Simulation summary

Calculations on ZrAgCu (space group I4mm) with AM05 yield a ΔH_f of -0.07 eV atom⁻¹.
With DFT (r2SCAN), we obtain for trigonal CaMg2PAs (space group P3m1, no. 156) a hole effective mass (harmonic mean over directions) of 0.351 mₑ.
With mBEEF, we obtain for trigonal HfZrSnSe6 (space group P312, no. 149) (-1.5% biaxial strain in the (0001) plane, other dimensions held) a calculated min. direct gap of 0.671 eV.
Calculations on MoPt2 (space group Fd-3m) with MS2 (remark: doubtful) yield a mean density of states in a window of roughly ±0.2 eV centred on E_F of 0.445 states/eV per atom.
With DFT (r2SCAN), we obtain for monoclinic Sr2O5I (space group C2, no. 5) (remark: doubtful: two programs disagree under PBEsol) a lattice parameter c of 6.752 Å and a mean distance to the closest neighbouring atom of 2.041 Å.
Calculations on cubic LaSc3S4 (space group Pm-3m, no. 221) (+0.75% biaxial strain in the (001) plane) with hybrid DFT (HSE06) (remark: without LO-TO splitting) yield a highest-frequency Γ mode without LO–TO splitting of 389 cm^-1.
With PET-OMat-S (machine-learned potential), we obtain for orthorhombic Ga2NSb (space group Pmc21, no. 26) a lowest ω_opt(Γ) (< 0 if imaginary) of 54.36 cm^-1.
With DFT (PBEsol), we obtain for tetragonal SrAuCuSi2 (space group I-4m2, no. 119) a mean density of states in a window of roughly ±0.2 eV centred on E_F of 0.311 states/eV per atom, a Hill shear modulus of 53.74 GPa, a VRH-averaged elastic modulus E of 136.3 GPa, a c11 of 170.4 GPa, a c12 of 37.39 GPa and a c13 of 73.56 GPa.
With HISS, we obtain for triclinic InBiSbTe (space group P-1, no. 2) a calculated energy band gap of 0.00 eV.
Calculations on triclinic AuSeBr (space group P-1, no. 2) with HSE06+D3(BJ) yield a mean atomic volume of 26.4 Å^3/atom. When AuSeBr (Pnma) is measured, the volume is 25.44 Å³/atom (diffraction).
With TASK, we obtain for rhombohedral SrBaAsCl (space group R3m, no. 160) an effective mass of electrons of 0.49 mₑ.
With SCAN, we obtain for anti-ReO3-type sodium nitride (remark: doubtful: it includes the strain energy of another functional's geometry) a ΔH_f of 0.20 eV atom⁻¹.
Calculations on Sc2C (space group P-3m1) (+1% biaxial strain in the (0001) plane) with WC yield a mean atomic volume of 17.9 Å^3/atom.
With MS-B86bl, we obtain for tetragonal BaRhGe3 (space group I4mm, no. 107) a ΔH_f of -0.61 eV atom⁻¹.
Calculations on ω-niobium (space group P6/mmm, no. 191) (+3% uniaxial strain along [1-100]) with hybrid DFT (HSE06) yield a lowest ω_opt(Γ) (< 0 if imaginary) of -160.7 cm^-1.
Calculations on tetragonal LaY2ZrO (space group P4/mmm, no. 123) with SevenNet-0 (machine-learned potential) (remark: doubtful: it relaxed to a cell whose proportions differ from the given one's by over 8%) yield a Hill shear modulus of 22.12 GPa, a VRH-averaged elastic modulus E of 59.44 GPa, a c11 of 92.82 GPa, a c12 of 46.21 GPa, a c13 of 48.98 GPa and a c33 of 96.03 GPa.
With DFT (r2SCAN), we obtain for tetragonal AcZn2VN4 (space group I-42m, no. 121) (-2% uniaxial strain along [001]) (remark: without LO-TO splitting) a highest-frequency Γ mode without LO–TO splitting of 789 cm^-1.
With PET-OMAD-S (machine-learned potential), we obtain for cubic Cu2ZnPd (space group Fm-3m, no. 225) (remark: doubtful: the cell and its end members may not have kept one structure) an E_mix (ref. CuZn and CuPd, both Pm-3m) of -75.48 meV atom⁻¹.
With hybrid DFT (HSE06), we obtain for tetragonal ordered Sc0.5Al0.5N (space group I41/amd, no. 141) (+1.5% biaxial strain in the (001) plane, other dimensions held) a calculated min. direct gap of 2.183 eV.
With DFT (r2SCAN), we obtain for SrZrPd2 (space group P4/mmm) (remark: doubtful: it includes the strain energy of another functional's geometry) a ΔH_f of -0.62 eV atom⁻¹.
With DFT (r2SCAN), we obtain for tetragonal In4N2PAs (space group P-42m, no. 111) (remark: metallic, and in good metals electrons carry most of the heat; the lattice part leaves out scattering by electrons, so may be too high) a lowest ω_opt(Γ) (< 0 if imaginary) of 73.06 cm^-1, a directionally averaged lattice thermal conductivity κ_L at room temperature of 19.95 W/(m K), a phonon thermal conductivity κ_ph in the plane normal to c at room temperature of 21.23 W/(m K), a lattice contribution to the c-axis thermal conductivity at room temperature of 17.40 W/(m K) and a directionally averaged lattice thermal conductivity at room temperature without isotope scattering of 19.99 W/(m K).
Calculations on alpha-boron (+1.2% biaxial strain in the (0001) plane) with OFR2 yield a mean atomic volume of 7.5 Å^3/atom. Experimentally, unstrained B (R-3m) has a volume of 7.32 Å³/atom (diffraction).
With DFT (r2SCAN), we obtain for Rh2B (space group Pnnm) a mass density of 10.05 g cm⁻³, a mean distance to the closest neighbouring atom of 2.099 Å, a lattice parameter c of 3.173 Å and an average distance from the Rh site to its 3 nearest neighbors of 2.108 Å.
Calculations on monoclinic Na4AgF4Br (space group Cm, no. 8) with DFT (PBEsol) yield a ΔH_f of -2.07 eV atom⁻¹.
Calculations on monoclinic PbSiO4 (space group P2/c, no. 13) with DFT (r2SCAN) (remark: without LO-TO splitting) yield a highest-frequency Γ mode without LO–TO splitting of 819 cm^-1.
With DFT (PBEsol), we obtain for orthorhombic chromium monoboride a mean density of states in a window of roughly ±0.2 eV centred on E_F of 0.667 states/eV per atom, an avg. Fermi velocity v_F of 3.411 10⁵ m/s, a Hill shear modulus of 234.8 GPa, a VRH-averaged elastic modulus E of 566.4 GPa, a Poisson's ratio (Voigt–Reuss–Hill average) of 0.206 and a v_L (polycrystal) of 9.947 km s⁻¹.
With SevenNet-0 (machine-learned potential), we obtain for orthorhombic VW3 (space group Immm, no. 71) (remark: without LO-TO splitting) a highest-frequency Γ mode without LO–TO splitting of 218 cm^-1.
With hybrid DFT (HSE06), we obtain for trigonal ordered Ga0.5Al1.5NP (space group P3m1, no. 156) a mean atomic volume of 15.3 Å^3/atom.
Calculations on Pt3Te5Se (space group R3) with r2SCAN+SOC (remark: doubtful: it includes the strain energy of another functional's geometry) yield a ΔH_f of -0.39 eV atom⁻¹.
Calculations on orthorhombic VGa (space group Cmcm, no. 63) (+1.5% biaxial strain in the (001) plane) with GAM yield a mean density of states in a window of roughly ±0.2 eV centred on E_F of 0.696 states/eV per atom, an avg. Fermi velocity v_F of 2.511 10⁵ m/s, a strain energy E_s of 5.401 meV atom⁻¹ and a mean in-plane stress σ_∥ (positive = tensile) of 3.959 GPa.
Calculations on LaYRhGe (space group Amm2) with optB88-vdW yield a calculated energy band gap of 0.00 eV.
Calculations on tetragonal Ti6Ga2C (space group P4/mmm, no. 123) with DFT (r2SCAN) yield a length of lattice vector a of 4.127 Å, a lattice parameter c of 7.979 Å, a mass density of 5.359 g cm⁻³ and a mean distance to the closest neighbouring atom of 2.413 Å.